Computed values

In experiments on BiSbSe2Te (R3m), the highest zone-centre phonon is 186.6 cm⁻¹ (5 K, polarised Raman scattering).
Q: What does LDA give for BiSbSe2Te in R3m (remark: without LO-TO splitting)?
A: The highest optical phonon frequency at Γ is 181 cm⁻¹.